Compound  Space group  System  Theory  Result  lab value
α-TiPt  -  at the lattice parameters of MoPt  GGA-PBE  average DOS within approximately ±0.2 eV of the Fermi level 1.019 states/eV per atom; mean Fermi velocity ⟨vF⟩ 3.230 10⁵ m/s  -
AlB2-type HfB2  P6/mmm  under uniaxial strain of -2.4% in the [0001] direction  LDA (VWN)  average DOS within approximately ±0.2 eV of the Fermi level 0.106 states/eV per atom  -
PtCuAl3  P3m1  -  LDA  average DOS within approximately ±0.2 eV of the Fermi level 0.200 states/eV per atom  -
TiWRuC  P-6m2  at the lattice parameters of TiWAlC  GGA-PBEsol  average DOS within approximately ±0.2 eV of the Fermi level 0.568 states/eV per atom  -
C15 SrRh2  -  -  GGA-PBE  average DOS within approximately ±0.2 eV of the Fermi level 1.145 states/eV per atom  -
Al  Fm-3m  -  GGA-PBEsol  average DOS within approximately ±0.2 eV of the Fermi level 0.408 states/eV per atom; directionally averaged bare plasma frequency 12.48 eV; ρ0λ averaged over transport directions 4.973 10⁻¹⁶ Ω m²  plasma energy = 12.5 eV (by fitting optical data), product of resistivity and mean free path = 7.6 10⁻¹⁶ Ω m² (single crystal, by Fuchs' model, residual resistivity against thickness)
NaAlSi  P4/nmm  -  GGA-PBE  average DOS within approximately ±0.2 eV of the Fermi level 0.136 states/eV per atom  -
Sc3InB  Pm-3m  on the lattice of Sc3InN  GGA-PBEsol  average DOS within approximately ±0.2 eV of the Fermi level 0.933 states/eV per atom; directionally averaged bare plasma frequency 2.917 eV; ρ0λ averaged over transport directions 14.68 10⁻¹⁶ Ω m²  -
AuCu3-type ScIn3  -  -  GGA-PBEsol  average DOS within approximately ±0.2 eV of the Fermi level 0.491 states/eV per atom; directionally averaged bare plasma frequency 6.165 eV; ρ0λ averaged over transport directions 10.50 10⁻¹⁶ Ω m²  -
D022 NbPd3  -  -  r²SCAN  average DOS within approximately ±0.2 eV of the Fermi level 0.450 states/eV per atom; mean Fermi velocity ⟨vF⟩ 4.745 10⁵ m/s; directionally averaged bare plasma frequency 4.532 eV; in-plane Drude plasma frequency 4.927 eV; Drude plasma frequency for light polarized along c 3.613 eV; ρ0λ averaged over transport directions 13.35 10⁻¹⁶ Ω m²  -
RuTi  Pm-3m  on the lattice of RuAl  GGA-PBE  average DOS within approximately ±0.2 eV of the Fermi level 0.252 states/eV per atom; mean Fermi velocity ⟨vF⟩ 7.610 10⁵ m/s  -
AuTa  P4/mmm  at the lattice parameters of AuCu  GGA-PBEsol  average DOS within approximately ±0.2 eV of the Fermi level 0.597 states/eV per atom; mean Fermi velocity ⟨vF⟩ 6.730 10⁵ m/s  -